Calculated properties

Within DFT (PBEsol), infinite-layer CuCaO2 (-1.5% axial strain in the [110] direction) is found to have a lowest zone-centre optic mode frequency (negative when imaginary) of 111.4 cm^-1.
Within DFT (r2SCAN), zinc-blende AlAs [F-43m] is found to have a ΔE_f of -0.63 eV/atom. Experiment gives it a formation enthalpy of -116.3 kJ/mol (298.15 K).
HfVTi2N4 [Pmmm] was studied in hybrid DFT (HSE06), where its average DOS within approximately ±0.2 eV of the Fermi level equals 0.373 states/eV per atom.
Within DFT (r2SCAN), Ni2HfSi2 [#139] (at 5 gigapascals) is found to have a calculated bandgap of 0.00 eV.
Within GW (G0W0 from PBE), LaTeCl [#186] is found to have a calculated bandgap of 3.87 eV.
Within PET-OMAD-S (machine-learned potential), LaRbSeTe [#160] is found to have a volume per atom of 36.2 Å³ per atom.
Ga6AsSb5 [#25] was studied in DFT (PBEsol), where its shear modulus (VRH average) equals 30.80 GPa, its polycrystalline Young's modulus (Hill) equals 77.38 GPa, its Voigt-Reuss-Hill Poisson ratio ν_VRH equals 0.256, its estimated Vickers hardness (empirical correlation) equals 4.651 GPa, its polycrystalline longitudinal sound velocity equals 4.119 km s⁻¹ and its transverse wave speed c_T in a polycrystalline solid equals 2.358 km s⁻¹.
Within DFT-LDA, Nb4Ti [#166] is found to have an average DOS within approximately ±0.2 eV of the Fermi level of 1.519 states/eV per atom.
Rb4Au2HCl [P2/m] was studied in HISS, where its shear modulus (VRH average) equals 5.99 GPa, its polycrystalline Young's modulus (Hill) equals 15.26 GPa, its highest phonon frequency at q = 0 for the cell used in the calculation equals 441.9 cm^-1, its Voigt-Reuss-Hill Poisson ratio ν_VRH equals 0.273, its polycrystalline longitudinal sound velocity equals 2.136 km s⁻¹ and its transverse wave speed c_T in a polycrystalline solid equals 1.193 km s⁻¹.
Within DFT (PBEsol), LuK3Br6 [#12] (remark: doubtful: two programs disagree under PBEsol) is found to have a calculated bandgap of 4.31 eV.
Within WC, AgInS2 [R-3m] (remark: doubtful: it includes the strain energy of another functional's geometry) is found to have a ΔE_f of -0.38 eV/atom.
Within hybrid DFT (HSE06), FeCoB2 [#38] (remark: doubtful) is found to have a volume per atom of 8.1 Å³ per atom.
Within HSEsol, In2SbBi [I-42d] is found to have a volume per atom of 35.5 Å³ per atom.
Within DFT (r2SCAN), sphalerite-type cadmium telluride (+1.6% axial strain in the [110] direction) (remark: without LO-TO splitting) is found to have a highest optical phonon frequency at Γ of 136 cm^-1. In experiments on unstrained CdTe (F-43m), the highest zone-centre phonon is 141 cm⁻¹ (Raman scattering).
Within DFT (r2SCAN), Ge7S2Se2Te3 [#166] (remark: doubtful: the gap is so narrow that the bands may be inverted) is found to have an electron effective mass of 0.14 mₑ.
MgYZr2C [P4/mmm] was studied in hybrid DFT (HSE06), where its average DOS within approximately ±0.2 eV of the Fermi level equals 0.418 states/eV per atom.